Relaxed structures from a DFT study of Ir on Si's site in ZrSiO4 (I41/amd)

They can include metastable forms and reference structures, such as a clean host or a free molecule. Learned potentials proposed many of the starting structures, and made any amorphous part.

A periodic cell (IrO64Si15Zr16, charge +1), relaxed in r2SCAN with forces of up to 0.43 eV/Å left:
96
Lattice="6.6226 -6.6226 5.988 6.6226 6.6226 5.988 -6.6226 -6.6226 5.988" pbc="T T T"
O -1.209 -1.604 2.658
O 1.209 -1.602 2.658
Si 0 -1.639 3.745
Zr 3.399 1.655 3.776
O 3.308 -2.868 4.163
O 3.325 -0.43 4.174
O 0.001 -2.877 4.796
O 0 -0.437 4.841
Zr 0 -4.968 5.238
Si 3.315 -1.654 5.241
O -4.536 -4.967 5.646
O 4.534 -4.967 5.642
O -2.093 -4.967 5.684
O 2.092 -4.967 5.683
O 2.112 1.656 5.723
O 4.556 1.656 5.681
O 2.099 -1.661 6.316
O 4.54 -1.644 6.305
Si -3.329 -4.968 6.736
Si 3.329 -4.968 6.735
Zr -0.001 -1.676 6.721
Zr 6.623 -1.566 6.704
Zr 6.624 4.883 6.705
Si 3.342 1.655 6.767
O 6.619 -6.242 6.917
O 6.621 -3.684 6.917
O 0.001 -6.182 7.148
O 0.001 -3.753 7.147
O 6.623 0.451 7.171
O 6.623 2.866 7.175
O -3.358 -6.179 7.822
O 3.359 -6.178 7.821
O -3.364 -3.759 7.824
O 3.365 -3.76 7.823
O 3.347 0.433 7.83
O 3.347 2.876 7.831
Zr -3.315 -8.278 8.229
Zr 3.316 -8.276 8.235
Si 0.001 -4.967 8.215
Ir 6.625 -4.96 8.234
Zr 3.315 -1.66 8.234
Si 6.623 1.657 8.254
O -1.222 -8.242 8.637
O 1.222 -8.242 8.636
O -1.222 -1.692 8.638
O 1.222 -1.692 8.638
O 5.413 -1.702 8.645
O 7.833 -1.704 8.645
O -1.208 -4.967 9.295
O 1.21 -4.967 9.294
O 5.407 1.654 9.32
O 7.838 1.654 9.321
O 5.346 -4.983 9.551
O 7.902 -4.984 9.551
Si 0.001 -8.247 9.701
Si 0 -1.686 9.701
Si 6.623 -1.673 9.732
Zr 3.332 1.655 9.749
Zr 9.913 1.655 9.746
Zr 3.227 -4.967 9.765
O 3.314 -9.492 10.152
O 3.298 -7.051 10.163
O 3.301 -2.883 10.161
O 9.945 -2.883 10.161
O 3.315 -0.443 10.153
O 9.931 -0.443 10.153
O 0 -9.477 10.744
O 0 -0.456 10.746
O 0 -7.033 10.786
O 0 -2.899 10.787
O 6.624 -2.884 10.818
O 6.624 -0.439 10.786
Zr 0 -11.589 11.095
Si 3.309 -8.276 11.228
Zr 0.001 -4.963 11.227
Si 3.309 -1.659 11.228
Si 9.937 -1.659 11.228
Zr 6.622 -4.971 11.362
O 2.067 -4.967 11.669
O 4.511 -4.966 11.711
O 2.084 -8.267 12.293
O 4.524 -8.284 12.304
O 2.084 -1.668 12.293
O 4.526 -1.654 12.302
O 8.721 -1.655 12.304
O 11.161 -1.669 12.294
Zr 6.622 -1.636 12.706
Si 3.281 -4.967 12.754
O 6.624 -6.198 13.176
O 6.624 -3.736 13.175
O 3.275 -6.19 13.817
O 3.276 -3.746 13.819
Zr 3.309 -8.281 14.221
Si 6.623 -4.967 14.222
O 5.392 -4.966 15.269
O 7.853 -4.966 15.269

A periodic cell (IrO64Si15Zr16, charge -2, atomic moments summing to 0.9 μB), relaxed in r2SCAN:
96
Lattice="6.6226 -6.6226 5.988 6.6226 6.6226 5.988 -6.6226 -6.6226 5.988" pbc="T T T"
O 0.428 0.389 0.821
O -1.188 -1.595 2.624
O 1.248 -1.633 2.71
Si -0.006 -1.629 3.738
O 1.274 1.205 3.687
Zr 3.256 1.621 3.799
O 3.337 -2.901 4.201
O 3.394 -0.469 4.152
O -0.009 -2.888 4.781
O -0.16 -0.493 4.886
Zr -0.001 -4.969 5.24
Si 3.31 -1.658 5.239
O 4.475 -5.127 5.595
O -4.479 -4.814 5.599
O -2.08 -4.959 5.698
O 2.079 -4.977 5.698
O 4.552 1.645 5.685
O 2.122 1.726 5.794
O 2.067 -1.631 6.278
O 4.498 -1.575 6.328
Si -3.337 -4.962 6.742
Si 3.338 -4.974 6.742
Zr -0.03 -1.669 6.72
Zr 6.589 -1.709 6.68
Zr 6.656 5.021 6.683
O 6.175 -3.692 6.793
Si 3.366 1.677 6.79
O 0.002 -6.181 7.149
O -0.003 -3.754 7.15
O 6.612 0.431 7.17
O 6.634 2.883 7.172
O -3.334 -6.215 7.772
O 3.334 -3.72 7.77
O 3.401 2.905 7.847
O 3.371 -6.156 7.856
O -3.37 -3.78 7.856
O 3.344 0.45 7.851
Zr -3.304 -8.285 8.234
Zr 3.346 -8.244 8.233
Si 0 -4.968 8.236
Ir 6.638 -4.951 8.234
Zr 3.305 -1.649 8.236
Si 6.623 1.655 8.231
O -1.204 -8.246 8.615
O 1.25 -8.189 8.622
O -1.249 -1.74 8.626
O 1.206 -1.69 8.618
O 7.811 -1.714 8.612
O 5.376 -1.679 8.695
O -1.224 -4.979 9.297
O 1.226 -4.957 9.296
O 5.41 1.657 9.318
O 7.836 1.652 9.318
Si 0.022 -8.225 9.677
O 5.356 -4.544 9.659
Si -0.02 -1.707 9.68
Si 6.628 -1.682 9.725
Zr 9.922 1.624 9.749
Zr 3.365 -4.935 9.784
Zr 3.323 1.683 9.752
O 3.354 -9.458 10.128
O 3.236 -2.846 10.141
O 9.892 -0.478 10.127
O 3.331 -7.039 10.179
O 9.916 -2.897 10.177
O 3.287 -0.413 10.189
O 0.07 -9.468 10.673
O -0.062 -0.465 10.679
O -0.011 -7.038 10.783
O 0.01 -2.896 10.784
O 6.631 -0.426 10.77
O 6.774 -2.824 10.867
Zr -0.004 -11.587 11.189
Si 3.303 -8.271 11.228
Zr 0.001 -4.967 11.228
Si 3.313 -1.655 11.228
Si 9.943 -1.665 11.228
Zr 6.627 -4.972 11.267
O 2.072 -4.958 11.671
O 4.503 -5.029 11.778
O 2.071 -8.298 12.278
O 4.49 -8.323 12.329
O 2.122 -1.733 12.315
O 4.554 -1.681 12.268
O 8.755 -1.615 12.327
O 11.175 -1.638 12.278
Zr 6.652 -1.645 12.703
Si 3.26 -4.988 12.776
O 6.621 -6.206 13.18
O 6.628 -3.728 13.18
O 3.227 -6.217 13.83
O 3.276 -3.762 13.839
Zr 3.276 -8.315 14.222
Si 6.624 -4.967 14.222
O 5.383 -4.969 15.263
O 7.863 -4.964 15.264

A periodic cell (IrO168Si41Zr42, charge -1), relaxed in r2SCAN:
252
Lattice="-13.2452 0 5.988 -6.6226 -13.2452 0 3.3113 3.3113 14.9701" pbc="T T T"
O -4.527 -8.26 0.297
Si -3.31 -4.965 0.747
O -6.638 -12.791 0.831
O -6.64 -10.324 0.769
O -9.884 -12.808 1.833
O -3.317 -6.189 1.816
O -3.305 -3.745 1.82
Si -6.62 -4.962 2.24
Ir -6.624 -11.491 2.25
Zr -3.294 -1.643 2.251
O -7.837 -8.325 2.647
O -5.41 -8.325 2.646
O -5.392 -1.65 2.675
O -1.214 -1.596 2.667
O -12.026 -11.59 3.327
O -7.839 -4.964 3.314
O -5.4 -4.96 3.31
O -7.857 -11.71 3.693
Si -6.623 -8.314 3.732
Zr -9.93 -4.974 3.74
Zr -3.309 -4.966 3.731
Si -6.613 -1.655 3.746
Zr -9.916 -11.596 3.811
O -9.937 -9.496 4.185
O -9.92 -7.062 4.169
O -3.326 -7.058 4.163
O -9.921 -2.883 4.162
O -3.297 -2.879 4.17
O -3.339 -0.445 4.189
O -13.25 -9.5 4.821
O -13.244 -7.065 4.816
O -6.623 -7.061 4.78
O -6.619 -2.878 4.813
O -6.624 -0.438 4.822
O -6.626 -9.482 4.865
O 0 -0.493 4.914
Zr -13.263 -11.59 5.249
Si -9.936 -8.274 5.25
Zr -13.243 -4.973 5.249
Zr -6.625 -4.974 5.225
Si -9.927 -1.658 5.23
Si -3.317 -1.666 5.252
Zr -6.63 -11.616 5.383
O -17.749 -11.588 5.587
O -15.341 -11.588 5.697
O -11.192 -11.584 5.697
O -11.15 -4.972 5.662
O -8.714 -4.966 5.662
O -4.533 -4.961 5.652
O -2.09 -4.964 5.653
O -8.757 -11.572 5.806
O -15.339 -8.293 6.309
O -11.16 -8.27 6.319
O -8.725 -8.273 6.331
O -4.526 -8.277 6.32
O -11.147 -1.665 6.297
O -4.54 -1.667 6.321
O -2.105 -1.662 6.334
O -8.714 -1.644 6.31
Si -16.6 -11.591 6.738
Zr -13.249 -8.281 6.741
Zr -6.627 -8.279 6.734
Si -9.934 -4.96 6.736
Si -3.312 -4.961 6.72
Zr -6.629 -1.655 6.739
Zr -13.242 -1.609 6.693
Si -10.003 -11.578 6.801
O -6.631 -6.186 7.14
O -6.635 -3.747 7.149
O -13.252 -10.366 7.175
O -6.633 -10.353 7.235
O -13.248 -6.188 7.161
O -13.243 -3.742 7.162
O -6.629 0.435 7.174
O -0.009 0.418 7.244
O -16.628 -10.376 7.822
O -9.937 -6.178 7.812
O -3.307 -6.181 7.787
O -9.938 -3.739 7.806
O -3.316 -3.743 7.796
O -9.99 0.44 7.82
O -10.008 -10.357 7.869
O -3.381 0.441 7.863
Si -13.263 -11.589 8.245
Zr -16.572 -8.29 8.228
Zr -9.94 -8.268 8.249
Zr -3.308 -8.276 8.22
Si -13.246 -4.96 8.227
Si -6.633 -4.969 8.216
Zr -9.947 -1.641 8.234
Zr -3.318 -1.645 8.243
Si -0.007 1.66 8.285
O -14.476 -8.283 8.66
O -12.034 -8.268 8.664
O -7.85 -8.267 8.664
O -5.401 -8.269 8.66
O -7.852 -1.653 8.657
O -5.413 -1.659 8.659
O -1.224 -1.665 8.668
O -12.03 -1.593 8.653
O -14.479 -11.59 9.312
O -12.046 -11.586 9.326
O -14.467 -4.976 9.298
O -12.026 -4.974 9.302
O -7.849 -4.966 9.293
O -5.409 -4.971 9.277
O -1.233 1.658 9.343
O 1.227 1.66 9.329
O -18.642 -11.708 9.682
Si -13.256 -8.277 9.731
Si -6.625 -8.275 9.728
Zr -9.939 -4.959 9.727
Zr -3.31 -4.945 9.689
Si -6.634 -1.651 9.729
Si 0.001 -1.656 9.731
Si -13.244 -1.625 9.737
Zr -16.585 -11.597 9.793
Zr -9.952 -11.578 9.762
O -3.308 -7.041 10.117
O -3.316 -2.851 10.136
O -16.556 -9.497 10.166
O -9.931 -9.485 10.179
O -9.936 -7.048 10.164
O -9.95 -2.877 10.157
O -9.909 -0.446 10.177
O -3.312 -0.421 10.171
O -13.246 -9.494 10.808
O -6.632 -9.498 10.797
O -13.253 -7.057 10.801
O -6.632 -7.05 10.793
O -13.245 -2.891 10.768
O -6.636 -2.873 10.797
O -6.625 -0.436 10.806
O -0.002 -0.437 10.804
Zr -13.244 -11.589 11.225
Si -16.558 -8.274 11.228
Si -9.934 -8.263 11.242
Si -3.31 -8.267 11.176
Zr -13.243 -4.964 11.213
Zr -6.626 -4.962 11.208
Si -9.93 -1.666 11.24
Si -3.31 -1.647 11.228
Zr 0 1.656 11.241
O -8.718 -4.962 11.645
O -4.535 -4.886 11.584
O -2.084 -4.884 11.584
O -15.308 -11.596 11.676
O -11.154 -4.969 11.652
O -4.53 1.666 11.667
O -2.093 1.664 11.67
O -17.746 -11.584 11.791
O -4.548 -8.271 12.221
O -15.333 -8.271 12.295
O -11.155 -8.267 12.307
O -8.716 -8.265 12.317
O -11.141 -1.667 12.323
O -8.707 -1.669 12.309
O -2.088 -1.651 12.296
O -4.531 -1.648 12.296
Si -3.309 -4.894 12.646
Zr -13.241 -8.277 12.725
Zr -6.629 -8.273 12.721
Si -9.932 -4.969 12.722
Zr -13.245 -1.669 12.734
Zr -6.621 -1.656 12.724
Zr 0.004 -1.657 12.722
Si -3.309 1.667 12.738
Si -9.874 1.651 12.779
O -6.623 -10.376 13.141
O -13.234 -6.19 13.14
O -6.627 -6.175 13.125
O -13.237 -3.754 13.132
O -6.63 -3.742 13.138
O -13.23 -10.368 13.153
O -6.609 0.433 13.152
O -0.004 0.432 13.152
O -3.306 -6.142 13.632
O -16.482 -10.369 13.836
O -9.931 -10.36 13.809
O -9.931 -6.188 13.796
O -9.925 -3.756 13.8
O -3.309 -3.706 13.757
O -9.866 0.426 13.842
O -3.307 0.445 13.804
Zr -3.314 -8.274 14.077
Zr -9.926 -8.274 14.238
Si -13.233 -4.97 14.208
Si -6.629 -4.964 14.207
Zr -9.927 -1.67 14.234
Zr -3.308 -1.637 14.223
Si -6.602 1.655 14.221
Si 0 1.655 14.22
O -14.458 -8.271 14.641
O -12.02 -8.277 14.645
O -5.44 -8.276 14.568
O -7.833 -1.671 14.65
O -5.397 -1.655 14.644
O -1.217 -1.647 14.643
O -7.848 -8.274 14.684
O -12.019 -1.667 14.656
O -14.457 -4.964 15.267
O -12.017 -4.965 15.284
O -7.839 -4.986 15.291
O -5.405 -4.948 15.267
O 1.22 1.642 15.284
O -7.813 1.653 15.299
O -5.382 1.652 15.293
O -1.216 1.669 15.296
Zr -3.312 -4.956 15.632
Si -13.239 -8.278 15.715
Si -6.586 -8.281 15.722
Zr -9.926 -4.975 15.721
Si -6.613 -1.667 15.72
Zr -9.913 1.639 15.723
Zr -3.3 1.664 15.73
O -16.556 -9.501 16.121
O -9.925 -2.894 16.148
O -3.309 -2.861 16.133
O -9.93 -0.462 16.146
O -3.306 -0.424 16.146
O -9.939 -9.497 16.156
O -9.941 -7.059 16.152
O -13.232 -9.502 16.781
O -13.235 -7.052 16.778
O -6.557 -7.068 16.808
O -13.235 -2.874 16.791
O -6.611 -2.887 16.791
O -6.61 -0.447 16.79
Si -9.93 -8.278 17.229
Zr -13.237 -4.963 17.198
Zr -6.607 -4.983 17.215
Si -9.929 -1.676 17.221
Zr -6.606 1.65 17.206
O -11.144 -4.967 17.637
O -8.704 -4.979 17.645
O -11.15 1.593 17.612
O -8.701 1.592 17.604
O -4.518 1.654 17.641
O -15.319 -8.273 18.209
O -11.155 -8.277 18.299
O -11.15 -1.669 18.29
O -8.707 -1.674 18.289
Zr -13.241 -8.278 18.707
Si -9.927 -4.973 18.713
Si -9.924 1.597 18.671
O -13.24 -6.176 19.113
O -13.233 -3.742 19.128
O -6.615 2.864 19.118
O -9.923 2.844 19.667
O -9.925 0.405 19.771
Si -13.237 -4.965 20.195
O -12.025 -1.66 20.633

A periodic cell (IrO168Si41Zr42, charge +1), relaxed in r2SCAN with forces of up to 0.11 eV/Å left:
252
Lattice="-13.2452 0 5.988 -6.6226 -13.2452 0 3.3113 3.3113 14.9701" pbc="T T T"
O -4.524 -8.221 0.308
Si -3.305 -4.96 0.751
O -6.244 -10.208 1.081
O -3.303 -6.177 1.825
O -3.295 -3.738 1.822
O -9.997 -12.812 1.912
Ir -6.879 -11.591 2.055
Si -6.617 -4.927 2.257
Zr -3.31 -1.658 2.271
O -7.821 -8.345 2.652
O -5.393 -8.195 2.681
O -5.398 -1.654 2.681
O -1.196 -1.59 2.657
O -7.839 -4.949 3.32
O -5.397 -4.948 3.322
O -12.081 -11.589 3.363
O -5.487 -11.591 3.435
O -7.955 -11.592 3.52
Si -6.614 -8.273 3.746
Zr -9.929 -4.964 3.744
Zr -3.305 -4.972 3.749
Zr -10.064 -11.591 3.838
Si -6.621 -1.65 3.752
O -9.956 -9.495 4.204
O -9.921 -7.059 4.17
O -3.3 -7.056 4.173
O -9.912 -2.877 4.155
O -3.291 -2.875 4.174
O -3.328 -0.44 4.21
O -13.249 -9.513 4.822
O -6.624 -9.485 4.83
O -13.249 -7.076 4.816
O -6.654 -7.049 4.813
O -6.625 -2.872 4.819
O -6.624 -0.432 4.826
O 0.001 -0.449 4.834
Zr -13.243 -5.008 5.232
Zr -6.622 -4.961 5.246
Si -9.923 -1.663 5.233
Zr -13.284 -11.597 5.272
Zr -6.621 -11.592 5.302
Si -9.942 -8.266 5.258
Si -3.312 -1.669 5.265
O -17.744 -11.589 5.604
O -15.343 -11.592 5.669
O -11.193 -11.59 5.719
O -8.746 -11.587 5.723
O -11.155 -4.97 5.667
O -8.716 -4.965 5.665
O -4.529 -4.967 5.668
O -2.088 -4.968 5.67
O -15.337 -8.289 6.314
O -11.165 -8.265 6.325
O -8.726 -8.272 6.328
O -4.535 -8.274 6.312
O -11.146 -1.713 6.297
O -4.536 -1.674 6.33
O -2.096 -1.662 6.338
O -8.713 -1.648 6.315
Si -16.565 -11.59 6.736
Zr -13.254 -8.297 6.748
Zr -6.634 -8.273 6.728
Si -9.933 -4.967 6.74
Si -3.309 -4.969 6.74
Zr -13.227 -1.774 6.709
Zr -6.626 -1.66 6.748
Si -9.96 -11.589 6.784
O -19.488 -12.973 7.069
O -13.268 -10.379 7.179
O -6.628 -10.366 7.185
O -13.247 -6.216 7.165
O -6.624 -6.186 7.162
O -13.254 -3.795 7.164
O -6.627 -3.748 7.163
O -6.644 0.429 7.179
O -0.002 0.431 7.185
O -16.595 -10.369 7.801
O -9.964 -10.366 7.846
O -9.936 -6.185 7.815
O -3.307 -6.189 7.812
O -9.928 -3.751 7.815
O -3.31 -3.753 7.818
O -9.972 0.436 7.803
O -3.34 0.433 7.844
Zr -16.561 -8.27 8.235
Zr -9.951 -8.272 8.244
Zr -3.318 -8.28 8.227
Si -13.243 -5.009 8.247
Si -6.624 -4.968 8.234
Zr -9.937 -1.663 8.237
Zr -3.314 -1.658 8.25
Si -13.272 -11.598 8.255
Si -0.009 1.654 8.252
O -7.86 -8.276 8.65
O -5.411 -8.276 8.644
O -14.475 -8.286 8.666
O -12.037 -8.286 8.669
O -12.013 -1.739 8.673
O -7.848 -1.661 8.666
O -5.408 -1.658 8.67
O -1.219 -1.656 8.669
O -14.498 -11.595 9.315
O -12.049 -11.595 9.325
O -14.462 -4.984 9.313
O -12.023 -4.984 9.313
O -7.84 -4.967 9.31
O -5.404 -4.965 9.306
O -1.229 1.651 9.322
O 1.215 1.653 9.317
Zr -16.609 -11.59 9.729
Si -13.257 -8.285 9.739
Si -6.635 -8.278 9.701
Zr -9.93 -4.961 9.734
Zr -3.307 -4.958 9.724
Si -13.234 -1.662 9.74
Si -6.629 -1.654 9.738
Si 0.003 -1.656 9.735
Zr -3.327 1.658 9.752
O -16.574 -9.497 10.151
O -9.945 -9.493 10.174
O -9.943 -7.054 10.164
O -3.36 -7.054 10.158
O -9.919 -2.882 10.167
O -3.311 -2.868 10.161
O -9.948 -0.44 10.154
O -3.31 -0.429 10.171
O -13.252 -9.501 10.815
O -6.642 -9.493 10.784
O -13.25 -7.065 10.812
O -6.639 -7.063 10.784
O -13.272 -2.886 10.808
O -6.625 -2.875 10.813
O -6.629 -0.439 10.814
O 0.004 -0.437 10.812
Si -16.561 -8.28 11.226
Si -9.964 -8.271 11.232
Si -3.359 -8.278 11.213
Zr -13.242 -4.972 11.237
Zr -6.613 -4.953 11.221
Si -9.934 -1.656 11.231
Si -3.31 -1.65 11.235
Zr 0.007 1.643 11.227
Zr -6.639 1.653 11.234
O -4.526 -4.943 11.638
O -2.084 -4.946 11.639
O 2.095 1.629 11.642
O -17.777 -11.591 11.674
O -15.342 -11.59 11.654
O -11.144 -4.97 11.66
O -8.698 -4.982 11.662
O -4.53 1.67 11.665
O -2.081 1.679 11.668
O -15.344 -8.288 12.304
O -11.157 -8.27 12.326
O -8.733 -8.269 12.307
O -11.153 -1.664 12.306
O -8.715 -1.651 12.306
O -4.529 -1.646 12.308
O -2.088 -1.644 12.307
O -4.549 -8.278 12.352
Zr -6.685 -8.276 12.63
Zr -13.253 -8.282 12.726
Si -9.922 -4.971 12.728
Si -3.305 -4.943 12.705
Zr -13.248 -1.663 12.732
Zr -6.624 -1.658 12.732
Zr 0.005 -1.65 12.731
Si -9.926 1.654 12.733
Si -3.306 1.678 12.73
O -13.245 -10.37 13.156
O -6.561 -10.334 13.157
O -13.24 -6.192 13.154
O -6.56 -6.22 13.155
O -13.237 -3.752 13.154
O -6.614 -3.768 13.152
O -6.621 0.433 13.156
O 0.007 0.46 13.155
O -16.552 -10.372 13.807
O -9.91 -10.345 13.804
O -9.908 -6.194 13.802
O -3.304 -6.175 13.755
O -9.922 -3.755 13.803
O -3.312 -3.723 13.785
O -9.927 0.434 13.806
O -3.305 0.461 13.804
Zr -3.204 -8.279 14.111
Zr -9.925 -8.269 14.241
Si -13.236 -4.971 14.224
Si -6.605 -4.99 14.223
Zr -9.932 -1.659 14.221
Zr -3.308 -1.616 14.213
Si -6.616 1.655 14.226
Si 0.018 1.682 14.227
O -7.608 -8.277 14.613
O -7.837 -1.669 14.648
O -5.396 -1.654 14.647
O -14.464 -8.279 14.651
O -12.005 -8.278 14.657
O -12.022 -1.658 14.652
O -1.217 -1.645 14.65
O -5.001 -8.28 15.261
O -14.457 -4.97 15.295
O -12.014 -4.973 15.294
O -7.826 -4.989 15.296
O -5.387 -4.993 15.3
O -7.834 1.656 15.299
O -5.391 1.663 15.294
O -1.205 1.683 15.298
O 1.236 1.684 15.303
Si -13.24 -8.279 15.716
Zr -9.922 -4.957 15.72
Zr -3.294 -4.851 15.688
Si -6.617 -1.662 15.719
Zr -9.93 1.643 15.716
Zr -3.3 1.667 15.726
Si -6.541 -8.279 15.832
O -16.607 -9.504 16.148
O -9.892 -9.481 16.14
O -9.893 -7.063 16.139
O -9.927 -2.882 16.144
O -3.318 -2.827 16.142
O -9.93 -0.446 16.143
O -3.303 -0.406 16.147
O -13.243 -9.499 16.787
O -13.243 -7.058 16.787
O -13.24 -2.873 16.795
O -6.605 -2.882 16.791
O -6.619 -0.441 16.789
O -6.685 -7.055 16.88
Si -9.946 -8.272 17.221
Zr -13.238 -4.961 17.212
Zr -6.624 -4.965 17.235
Si -9.929 -1.663 17.216
Zr -6.615 1.65 17.212
O -11.146 -4.988 17.636
O -8.711 -4.967 17.647
O -8.708 1.632 17.628
O -4.522 1.677 17.64
O -15.348 -8.278 18.236
O -11.177 -8.277 18.272
O -11.148 -1.666 18.288
O -8.709 -1.671 18.288
Zr -13.229 -8.278 18.685
Si -9.934 -4.984 18.716
Si -9.928 1.631 18.695
O -13.249 -6.184 19.133
O -13.223 -3.741 19.128
O -6.627 2.875 19.134
O -9.926 2.864 19.744
O -9.935 0.41 19.775
Si -13.235 -4.958 20.201
O -12.022 -1.655 20.633
